First-principles data

According to rMS-RPBEl, ordered Zr0.5Ti0.5Ge2 (#38) has a calculated band gap of 0.00 eV.
According to GGA-PBEsol, potassium metaaluminate (#194) has a volume of 11.1 Å³ per atom. When KAlO2 (Pbca) is measured, the volume is 14.35 Å³/atom (300 K, diffraction).
At the GGA-PBEsol level, HfTiCu3 (P21/m) (2 + 2 superlattice) shows a formation energy of -0.13 eV per atom.
According to GGA-PBEsol, CoB (Pnma) has a formation energy of -0.48 eV per atom.
According to PET-OMat-S (machine-learned potential), Hf2NiCu3AlGa (#156) (1 + 1 superlattice) has a shear modulus (Hill average) of 63.56 GPa, a Young's modulus (Hill average) of 164.7 GPa, an elastic constant C11 of 218.6 GPa, an elastic constant C12 of 101.3 GPa, an elastic constant C13 of 84.63 GPa and an elastic constant C33 of 232.1 GPa.
According to SevenNet-l3i5 (machine-learned potential), TaNiPt (#38) (1 + 1 superlattice) has a shear modulus (Hill average) of 40.93 GPa, a Young's modulus (Hill average) of 114.9 GPa, a highest zone-centre vibration of the computed cell of 221.6 cm⁻¹, a Poisson's ratio (Hill average) of 0.403, a longitudinal speed of sound in a polycrystal of 3.963 km/s and a transverse speed of sound in a polycrystal of 1.595 km/s.
According to N12, Pd2NiPtSi2 (P21/m) (2 + 2 superlattice) has a formation energy of -0.79 eV per atom.
According to rev-vdW-DF2, ZrTaSTe3 (P3m1) has a formation energy of -0.80 eV per atom.